DFT results

r2SCAN+SOC run on TaWMoS6, sheet finished: vacuum work function = 5.90 eV
PBE run on CoAgZn2 (space group P4/mmm), biaxially strained by +1% in the (001) plane, cell otherwise fixed finished: frequency of the lowest Γ-point optical mode (negative values denote imaginary frequencies) = 86.96 1/cm
PET-MAD-S 1.6 (machine-learned potential) run on ordered Mg0.5Zn0.5O (space group Pmn2_1) (remark: without LO-TO splitting) finished: top zone-centre optical mode = 627 1/cm
PBEsol run on HfGeSi2O8 (space group P3m1) finished: volume per atom = 20.8 Å³ per atom
PBE+D3(BJ) run on ordered In0.25Ga0.75Se0.5S0.5 (space group P3m1) finished: volume per atom = 24.3 Å³ per atom
PBE0 run on ordered In0.5Sc0.5N (space group P3m1), uniaxially strained by +2% along [1-100] finished: calculated E_gap = 3.11 eV
MACE-MPA-0 (machine-learned potential) run on Mg2TiGeO6 (space group R3) (remark: without LO-TO splitting) finished: top zone-centre optical mode = 684 1/cm
r2SCAN run on α-tungsten(VI) oxide (space group P4/nmm) (remark: doubtful) finished: average nearest-neighbor distance = 1.829 Å, c-axis lattice parameter = 3.950 Å, minimum nearest-neighbour distance for W = 1.757 Å [experiment: a = 5.303, c = 3.935 Å (diffraction)]